Calculated properties

Task: estimate the r2SCAN result for LiCaP in P-62m.
Answer: volume per atom 19.4 Å3/atom

Task: estimate the PBE+U result for B2 Eu3 Pt7 in R-3m.
Answer: volume per atom 17.6 Å3/atom
Experimentally, it has a volume of 16.95 Å³/atom (293 K, diffraction).

Q: What does CHGNet 0.3.0 (machine-learned potential) give for C1 Si1 Sn1 Ta1 in P3m1?
A: The volume per atom is 17.1 Å3/atom.

Task: estimate the r2SCAN+rVV10 result for N7 Ti6 Zr1 in R-3m.
Answer: volume per atom 9.8 Å3/atom

Q: What does PET-OMAD-S (machine-learned potential) give for YScAuGa in P-43m (-1.6% biaxial strain in the (001) plane)?
A: The volume per atom is 20.3 Å3/atom.

Task: estimate the SevenNet-0 (machine-learned potential) result for B1 Be2 F2 K1 O3 in R-3c.
Answer: volume per atom 12.3 Å3/atom
As measured, B1 Be2 F2 K1 O3 (R-3c) has a volume of 11.75 Å³/atom (291 K, diffraction).

Q: What does PBEsol give for Ge3SiO8 in R-3 (-0.8% uniaxial strain along [1-100])?
A: The volume per atom is 8.4 Å3/atom.

Task: estimate the r2SCAN+D3(BJ) result for Au3Cu3Sn2 in Amm2 (+4.5% uniaxial strain along [100]).
Answer: volume per atom 16.7 Å3/atom

Q: What does CHGNet 0.3.0 (machine-learned potential) give for Ge2 La1 Ni2 in I4/mmm?
A: The volume per atom is 17.5 Å3/atom.

Task: estimate the EAM (force field) result for Co1 Fe1 Ni2 in R-3m (biaxially strained by -1% in the (0001) plane).
Answer: volume per atom 11.0 Å3/atom

Q: What does CHGNet 0.3.0 (machine-learned potential) give for F6 Mn1 Na1 V1 in P42nm (biaxially strained by -0.5% in the (001) plane)?
A: The volume per atom is 13.4 Å3/atom.

Task: estimate the PET-MAD-S 1.6 (machine-learned potential) result for HgZnS2 in P3m1.
Answer: volume per atom 22.7 Å3/atom

Q: What does PBEsol give for disodium trisulfide in Cmc21?
A: The volume per atom is 20.7 Å3/atom.

Task: estimate the PBEsol result for Al1 Pt1 in R-3m.
Answer: volume per atom 14.7 Å3/atom

Q: What does GFN1-xTB (tight binding) give for Al2PAs in P-4m2 (P-4m2 order with 67% unlike pairs)?
A: The volume per atom is 21.5 Å3/atom.

Task: estimate the LDA result for As1 Bi1 Na6 in P4/mmm.
Answer: volume per atom 23.5 Å3/atom

Q: What does PET-OMAD-S (machine-learned potential) give for Bi1 Ga2 In1 P2 in P3m1?
A: The volume per atom is 25.4 Å3/atom.

Q: What does PET-OMat-S (machine-learned potential) give for Fe3 Mn1 Si4 Y4 in P-4m2?
A: The volume per atom is 17.9 Å3/atom.

Task: estimate the PBEsol result for Ge1 Si1 in I-4m2.
Answer: volume per atom 21.3 Å3/atom

Q: What does LDA give for zinc orthosilicate in I4/mmm?
A: The volume per atom is 9.0 Å3/atom.
Experiment gives Zn2SiO4 (R-3) a volume of 12.46 Å³/atom (diffraction).

Q: What does PET-OMAD-S (machine-learned potential) give for bismuth orthophosphate in Cmcm (pressure: 12 GPa)?
A: The volume per atom is 12.0 Å3/atom.
When BiPO4 (P21/m) at ambient pressure is measured, the volume is 13.44 Å³/atom (diffraction).

Task: estimate the LDA result for Pb2Zr2Se3Te3 in Amm2.
Answer: volume per atom 30.9 Å3/atom

Q: What does CHGNet 0.3.0 (machine-learned potential) give for HfTiSi2 in P21/m (+0.8% biaxial strain in the (001) plane)?
A: The volume per atom is 16.2 Å3/atom.

Q: What does PBEsol give for Nb1 Sb2 Ta1 in Imm2?
A: The volume per atom is 20.7 Å3/atom.